DFT results

At the PBEsol level, Na2InScF6 (Fm-3m) shows an atomic volume of 17.9 Å3/atom.

At the PET-OMAD-S (machine-learned potential) level, HfV4Si3 (I4/mcm) shows an atomic volume of 13.8 Å3/atom.

At the r²SCAN level, ordered Mg0.5Zn0.5Se0.25Te0.75 (Fmm2) (-1.5% [100] uniaxial strain) shows an atomic volume of 29.1 Å3/atom.

At the PBE+U level, MgGdP2 (I4_1/amd) shows an atomic volume of 20.3 Å3/atom.

According to PBEsol, GeSc2Te4 (Cccm) has an atomic volume of 28.1 Å3/atom.

At the PET-OMat-S (machine-learned potential) level, CrZrO3 (Pnma) (remark: not the ground state) shows an atomic volume of 12.4 Å3/atom.

When BaFCl (P4/nmm) is measured, the volume is 23.25 Å³/atom (diffraction). At the PBE+D3 level, BaFCl (P4/nmm) shows an atomic volume of 23.1 Å3/atom.

At the PET-OMat-S (machine-learned potential) level, RuTl3 (P4_2/mnm) shows an atomic volume of 25.0 Å3/atom.

When unstrained RbAu (Pm-3m) is measured, the volume is 34.41 Å³/atom (293 K, diffraction). At the PBE level, RbAu (Pm-3m) (+2.25% (001) biaxial strain) shows an atomic volume of 38.1 Å3/atom.

At the r²SCAN level, InAlS3 (R-3) shows an atomic volume of 19.6 Å3/atom.

At the PET-OMAD-S (machine-learned potential) level, Ga3P2As (P-3m1) shows an atomic volume of 17.2 Å3/atom.

In experiments on unstrained SiO2 (P6222), the volume is 13.23 Å³/atom (diffraction). At the PBE+D3(BJ) level, β-quartz SiO2 (+2% (0001) biaxial strain) shows an atomic volume of 14.0 Å3/atom.

At the PET-OMAD-S (machine-learned potential) level, HgSiBi2 (P3m1) (pressurized to 1.5 GPa) shows an atomic volume of 32.7 Å3/atom.

In the lab, TiSe2 (P-3m1) at ambient pressure shows a volume of 21.80 Å³/atom (diffraction). At the PBE+D3(BJ) level, 1T-TiSe2 (pressurized to 2 GPa) shows an atomic volume of 19.7 Å3/atom.

At the PBEsol level, LaSc3N4 (I4/mmm) shows an atomic volume of 13.1 Å3/atom.

At the rev-vdW-DF2 level, WPH (P-6m2) shows an atomic volume of 11.3 Å3/atom.

At the SevenNet-l3i5 (machine-learned potential) level, ordered Ba0.5Sr0.5HfO3 (P4/mmm) (P4/mmm configuration, 33% heteroatomic pairs) shows an atomic volume of 14.5 Å3/atom.

Measurements on Pd3Mn (I4/mmm) find a volume of 14.83 Å³/atom (diffraction). At the r²SCAN level, Cu3Au-type Pd3Mn shows an atomic volume of 14.9 Å3/atom.

In experiments on CoF2 (P42/mnm), the volume is 11.68 Å³/atom (diffraction). According to r²SCAN, rutile CoF2 has an atomic volume of 11.5 Å3/atom.

According to r²SCAN, SnWO5 (Cm) (pressurized to 10 GPa) has an atomic volume of 11.9 Å3/atom.

According to SevenNet-l3i5 (machine-learned potential), Zr2N2O (P21/m) (started as P-1) has an atomic volume of 13.1 Å3/atom.

According to PBEsol, HfPdAl (F-43m) has an atomic volume of 19.3 Å3/atom.

At the PBE level, ordered NiGe0.25Si0.75 (Pm) (+1.6% (001) biaxial strain) shows an atomic volume of 12.8 Å3/atom.

At the PET-OMat-S (machine-learned potential) level, Co2Ni3Si10 (C2/m) (+2% (001) biaxial strain) shows an atomic volume of 13.2 Å3/atom.

In the lab, Sb (Fm-3m) shows a volume of 24.49 Å³/atom (diffraction). At the SCAN level, Sb (Fm-3m) shows an atomic volume of 26.7 Å3/atom.

According to PET-MAD-S 1.6 (machine-learned potential), ordered Sc0.5In0.5N (P4/mmm) has an atomic volume of 12.0 Å3/atom.

According to PBEsol, Na3Au2 (P4/mmm) (pressurized to 2 GPa) has an atomic volume of 21.0 Å3/atom.

According to GFN1-xTB (tight binding), In5P3As2 (R3m) has an atomic volume of 27.1 Å3/atom.

According to PBEsol, NbMo2 (P-3m1) (+3.6% (0001) biaxial strain) has an atomic volume of 16.5 Å3/atom.

According to PBE, PbTiN2 (R-3m) (pressurized to 15 GPa) has an atomic volume of 12.4 Å3/atom.

As measured, unstrained Cu2MnSn (Fm-3m) has a volume of 14.72 Å³/atom (diffraction). At the PET-OMat-S (machine-learned potential) level, Cu2MnSn (Cmcm) (-1.5% (100) biaxial strain) shows an atomic volume of 14.8 Å3/atom.

According to GFN1-xTB (tight binding), WPtS4 (P-6m2) has an atomic volume of 16.7 Å3/atom.